First-principles data

compound & symmetry & system & functional & remark & result \\
\hline
La2Y3Ru2 & C2/c & - & r2SCAN & - & modulus of elasticity in shear 25 GPa; Young modulus 64 GPa \\
Li2C2O4 & P21/c & - & HSE06 & - & computed E$_g$ (direct) 5.21 eV \\
tetragonal silicon(IV) sulfide & - & - & a fit to the RPA's screening (on r²SCAN's bands) & - & range-separation parameter μ 1.24 Å⁻¹ \\
Ga$_4$Sb$_2$S$_9$ (101) & P2$_1$/m & - & r²SCAN+rVV10 & - & surface energy 0.23 J/m^2 \\
nickel gold scandium sulfide NiAu$_8$Sc$_7$S$_{16}$ & C2/m & - & r²SCANh & - & ΔH$_f$ -1.28 eV/atom \\
sodium rhenium oxide NaRe$_2$O$_6$ & P4/mmm & - & r2SCAN & - & Wulff-averaged surface energy 1.097 J/m^2; area fraction of the dominant facet family in the Wulff shape 54 %; particle flatness (Wulff model) 1; elongation of the equilibrium morphology 1.08; equilibrium morphology sphericity 0.93; 5 nm particle formation energy -1.736 eV/atom \\
Er2AlTe & Cmcm & - & r2SCAN & 4f moments left out & net magnetic moment μ 0.00 μB/atom \\
barium gold scandium oxide Ba$_2$AuScO$_4$ & P4/mmm & - & HSE06 & - & smallest HSE06 direct gap between the first and second conduction bands near the band edge (up to 5 eV) 2.19 eV \\
magnesium hafnate (MgHfO$_3$) & R3c & - & a hybrid's calculation of manganese's light (HSE06 ΔSCF on r²SCAN+U's structure, scaled to measurement) & - & emission energy E$_{em}$ of Mn²⁺ 1.75 eV \\
FeBe$_8$Si$_7$As$_{12}$P$_4$ & P1 & - & r2SCAN & - & ΔH$_f$ -0.28 eV/atom \\
L10 CoPt & - & neutral cobalt vacancy (VCo), Co-rich limit & r2SCAN & - & ΔE$_f$ 1.28 eV \\
Zr$_4$BN$_2$ (31$\bar{1}$) & C2/m & slab: large & the study of adsorption in BEEF-vdW (on RPBE's structures) & - & BEEF-vdW uncertainty in the adsorption energy of CO 0.40 eV \\
scandium zirconium nitride Sc$_2$Zr$_3$N$_4$ & P$\bar{3}$m1 & carbon in an interstitial position (C$_{i}$) & r2SCAN & - & binding energy E$_b$ of one inserted C atom 1.96 eV; effective volume of one added carbon atom 2.1 Å^3; change in total cell magnetisation on addition of one carbon atom -2.89 Bohr magnetons \\
tungsten iron boride WFeB & Pnma & (210) facet & r2SCAN & on (210), O next to Fe and W, H to B and W & final-state energy for H$_2$O dissociation onto adjacent sites (r2SCAN) -1.19 eV \\
zirconium titanium carbide ZrTi$_4$C$_5$ & I4/m & - & r2SCAN & - & bulk modulus K 251 GPa \\
Ag$_8$Hg$_8$CoSb$_7$Se$_{16}$ & P1 & - & r²SCAN+rVV10 & - & net magnetic moment μ 0.00 μB/atom \\
chalcopyrite copper aluminium ditelluride (110) & - & - & HSE06, as a correction to r²SCAN+rVV10 & - & ionization energy of the lowest-energy surface (HSE06) 5.41 eV; E$_{vac}$ − E$_C$ (HSE06) 3.16 eV \\
Fe-Ir compound Fe$_3$Ir$_2$ & C2/m & - & r2SCAN & - & maximum atomic magnetic moment μ$_{max}$ 3.03 Bohr magnetons; magnetization 0.00 T; magnitude of the spin polarization at the Fermi level 0.00 %; ferromagnetic stabilization energy relative to the lowest competing magnetic order -83 meV per magnetic atom \\
Mn6FeSnN2 & P4/mmm & (100) surface & r2SCAN & on the Mn2FeSn side of (100), next to Fe and Mn & final-state energy for H$_2$ dissociation onto adjacent sites (r2SCAN) -0.86 eV \\
terbium bismuth selenide TbBiSe$_3$ & Pnma & - & r²SCAN+rVV10 & - & cell volume per atom 26.2 Å3/atom \\
scandium indium sulfide Sc$_3$InS & Pnma & (201) facet & RPBE & - & RPBE E$_{ads}$(H$_2$, molecular) -0.20 eV \\
Ba$_{16}$Cu$_{32}$O$_{31}$Se & Imm2 & - & HSE06 & - & cell volume per atom 17.1 Å3/atom \\
BiTeSe$_3$ & P1 & - & r²SCAN+rVV10 & - & ΔH$_f$ -0.16 eV/atom \\
sodium lutetium titanium oxide NaLuTi$_2$O$_6$ & Pmc2$_1$ & ion: H, by: interstitial, directions: 1 & r²SCAN (on a learned potential's structures, which DFT didn't relax again where its forces were small, with any size correction from that potential's own relaxations) & - & hydrogen interstitial migration energy along the most favorable pathway 0.508 eV \\